Simulation summary

Compound	Space group	System	Theory	Remark	Result	expt.
Cs₂PbSeBr₆	I4/m	-	r2SCAN+rVV10	-	V/N 37.8 Å³/atom	-
Ca₂ThI₆	P3m1	-	r2SCAN+rVV10	the crystal is unstable	energy required to release solid I 1.70 eV/atom	-
CuCl (cuprous chloride)	P2₁	spin polarization neglected	DFT-r2SCAN	-	computed direct band gap 1.58 eV	CuCl (F-43m): band gap 3.4 eV (direct)
Ti5Al3	I4/mmm	(101) surface	DFT-r2SCAN	-	surface formation energy 2.15 J/m^2	-
orthorhombic palladium diselenide	-	-	optB88-vdW	-	V/N 22.2 Å³/atom	volume 21.20 Å³/atom (diffraction)
Ba₄NBr₄F	I222	-	DFT-r2SCAN	-	net magnetization 0.00 μ_B/atom	-
MnV₂O₆ (manganese metavanadate)	C2/m	-	DFT-PBE	-	V/N 13.6 Å³/atom	volume 11.39 Å³/atom (diffraction)
V₅Mn₄Sn	P4/mmm	-	DFT-r2SCAN	-	formation energy from the elements -0.14 eV/atom	-
Li₅TlS₄	Pmm2	-	DFT-r2SCAN	-	computed direct band gap 1.13 eV	-
CoMoCl₅	Cmcm	-	r2SCAN+U	-	max. atomic moment 2.57 μB; saturation magnetisation μ_0M_s 0.00 T; FM stabilisation energy against the most favourable competing order -36 meV per magnetic atom	-
Na₂PbI₄	I4/mmm	-	r2SCAN+rVV10	-	crystal density 4.81 g cm⁻³; ΔE vs. competing phases 25 meV atom⁻¹; cohesive energy 2.73 eV/atom	-
rock salt silver(I) chloride	-	-	DD-RSH-CAM with spin-orbit coupling	-	computed bandgap 3.58 eV	band gap 3.2 eV (rock-salt, 300 K, indirect)
LiMgGaF₆	P3̄1c	-	DFT-PBE	-	formation energy from the elements -3.00 eV/atom	-
TlPrHg₂Te₄	P3m1	-	r2SCAN+rVV10	4f levels left out	computed bandgap 0.49 eV	-
BiAs₃Te₆	R3̄m	-	r2SCAN+rVV10	-	net magnetization 0.00 μ_B/atom	-
CsNa₂	I4₁/amd	-	DFT-r2SCAN	-	V/N 66.5 Å³/atom	-